First-principles data

Within DFT (PBEsol), Ag2ClI in P3m1 (+1% uniaxial strain along [11-20]) is found to have an average transverse strain of -0.435 %.

As measured, Pt3Fe (Cu3Au type, Pm-3m) at ambient pressure has an ordered moment of 3.3 μB (for Fe, 0 K, saturation moment). Within MVS, isoferroplatinum (Pt3Fe) (under 5 GPa pressure) (remark: not the ground state) is found to have a DOS within ~0.2 eV of E_F of 0.594 states/eV per atom, an avg. Fermi velocity v_F of 4.567 10⁵ m/s, a spin polarization around the Fermi energy of -55.07 % and a maximum local spin moment of 3.494 μB.

Within DFT (r2SCAN), Y5CoPd4 in P4/mmm (on the lattice of Y5CoAg4) is found to have a mean NN distance of 3.085 Å and a mean first-shell distance ⟨R⟩ for the Pd site of 3.242 Å.

Hf2CAs in P63/mmc (+2% biaxial strain in the (0001) plane, other dimensions held) was studied in hybrid DFT (HSE06), where its DOS within ~0.2 eV of E_F equals 0.363 states/eV per atom, its energy difference ΔE with respect to the unstrained lattice equals 15.06 meV per atom and its average in-plane normal stress (+ tensile, − compressive) equals 7.250 GPa.

Within DFT (r2SCAN), cubic Ni7Ge in Fm-3m is found to have a formation energy per atom of -0.10 eV atom⁻¹.

trigonal BiLa3Se2 in P-3m1 was studied in PET-OMat-S (machine-learned potential), where its Voigt–Reuss–Hill shear modulus equals 28.67 GPa, its isotropic Young's modulus in the Voigt–Reuss–Hill (VRH) scheme equals 74.11 GPa, its C11 equals 98.36 GPa, its C12 equals 34.14 GPa, its C13 equals 47.66 GPa and its C33 equals 79.86 GPa.

rhombohedral MnK2GeF6 in R-3 (+2% isotropic strain within the (0001) plane) was studied in DD-RSH-CAM, where its net spin moment equals 0.50 μ_B/atom.

Within DFT (r2SCAN), Cu2Co2Al7 in C2/m is found to have a mean Cu-site bond distance (CN = 11) of 2.573 Å.

tetragonal Al5Pt2Ti in I4/mmm ([100] axis strained uniaxially by +1.2%) was studied in EAM (force field), where its energy difference ΔE with respect to the unstrained lattice equals 0.608 meV per atom and its uniaxial normal stress (compression negative) equals 1.029 GPa.

Within hybrid DFT (HSE06), tetragonal Ac2ZnO4 in I4/mmm (+0.5% isotropic strain within the (001) plane) is found to have a calculated smallest valence-to-conduction band gap at the same k-point of 4.407 eV, an energy difference ΔE with respect to the unstrained lattice of 0.477 meV per atom and an average in-plane normal stress (+ tensile, − compressive) of 1.187 GPa.

monoclinic Al2Ga4N5P in Cm (under 4 GPa pressure) was studied in DFT (r2SCAN), where its unit cell dimension a equals 12.05 Å, its b lattice parameter equals 3.247 Å, its c-axis lattice parameter equals 7.714 Å, its theoretical density equals 4.945 g/cm^3, its mean NN distance equals 1.948 Å and its shortest P–X distance (X in the first shell) equals 2.187 Å.

Within hybrid DFT (HSE06), rhombohedral RhZnF6 in R-3 is found to have a net spin moment of 0.12 μ_B/atom.

triclinic C22H8S6 in P-1 (under 0.5 GPa pressure) was studied in HISS, where its calculated smallest valence-to-conduction band gap at the same k-point equals 1.409 eV and its hole effective mass (harmonic mean over directions) equals 3.969 m_e.

Within SevenNet-0 (machine-learned potential), orthorhombic AuPd2V in Cmcm (remark: not the ground state) is found to have a formation energy per atom of -0.22 eV atom⁻¹.

trigonal Co2IrW2Si4 in P3m1 was studied in PET-OMat-S (machine-learned potential), where its C44 equals 74.37 GPa, its ν_VRH equals 0.321, its longitudinal sound speed in the polycrystalline material equals 5.388 km/s, its transverse elastic wave velocity in the polycrystal equals 2.767 km/s and its Debye characteristic temperature from elastic data equals 375.0 K.

tetragonal In3ZnNd in I4mm was studied in hybrid DFT (HSE06), where its DOS within ~0.2 eV of E_F equals 0.351 states/eV per atom, its spin polarization around the Fermi energy equals 47.62 % and its maximum local spin moment equals 3.155 μB.

Within rev-vdW-DF2, monoclinic CdMg2I6 in C2/m (under 2 GPa pressure) is found to have an electron effective mass m* of 0.57 m_e.

Within r2SCAN+rVV10, monoclinic C24H28N2O4 in C2/c (under 2 GPa pressure) is found to have an electron effective mass m* of 1.39 m_e.

Within PET-MAD-S 1.6 (machine-learned potential), orthorhombic BeCd2S2Se in Imm2 is found to have a Voigt–Reuss–Hill shear modulus of 25.39 GPa, an isotropic Young's modulus in the Voigt–Reuss–Hill (VRH) scheme of 67.43 GPa, a ν_VRH of 0.328, a longitudinal sound speed in the polycrystalline material of 4.586 km/s, a transverse elastic wave velocity in the polycrystal of 2.321 km/s and a Debye characteristic temperature from elastic data of 275.9 K.

Experiment gives unstrained C14H12O8S4 (P-1) a volume of 11.43 Å³/atom (100 K, diffraction). triclinic C14H12O8S4 in P-1 ([100] axis strained uniaxially by +3.6%) was studied in r2SCAN+D3(BJ), where its volume per atom equals 11.2 Å^3/atom.

GdCu2Al3 in P6/mmm was studied in DFT (r2SCAN), where its net spin moment equals 1.19 μ_B/atom.

trigonal AuYTe2 in P-3m1 (same cell size and shape as YAgTe2) was studied in B1WC, where its calculated band gap equals 0.69 eV.

rhombohedral Te2Se in R3m (+1.2% isotropic strain within the (0001) plane) was studied in PBEsol+D3, where its calculated band gap equals 0.30 eV.

Within PET-OMat-S (machine-learned potential), orthorhombic Ni5Fe2Mn in Cmmm (remark: without LO-TO splitting) is found to have a top zone-centre optical mode of 302 cm⁻¹.

tetragonal Sn2CaPbO6 in P4/mmm was studied in GW (G₀W₀@HSE06), where its calculated band gap equals 3.88 eV.

As measured, C12H12CrO6 (R3) has a volume of 10.30 Å³/atom (293 K, diffraction). rhombohedral C12H12CrO6 in R3 was studied in rVV10, where its volume per atom equals 9.6 Å^3/atom.

trigonal Al2GaAs3 in P3m1 was studied in DFT (r2SCAN), where its hole effective mass (harmonic mean over directions) equals 0.231 m_e.

tetragonal In2Co2Ir2ZrHf in P-4m2 was studied in DFT (PBEsol), where its net spin moment equals 0.25 μ_B/atom.

orthorhombic MoNbSi in Pnma was studied in DFT (PBEsol), where its DOS within ~0.4 eV of E_F equals 0.674 states/eV per atom.

Within HISS, hexagonal GaCoMoC in P63mc is found to have a volume per atom of 11.4 Å^3/atom.

Within mBEEF, tetragonal MnRuSr2O6 in P4/mcc (remark: doubtful: it includes the strain energy of another functional's geometry) is found to have an energy relative to the I4/m ordering of -37.76 meV per atom.

trigonal W3TaSSe7 in P3m1 ([11-20] axis strained uniaxially by -1%) was studied in r2SCAN+D3(BJ), where its unit cell dimension a equals 3.318 Å, its c-axis lattice parameter equals 25.88 Å, its theoretical density equals 8.920 g/cm^3, its mean NN distance equals 2.520 Å, its shortest Ta–X distance (X in the first shell) equals 2.559 Å and its longest Ta–neighbour distance in the first coordination sphere equals 2.568 Å.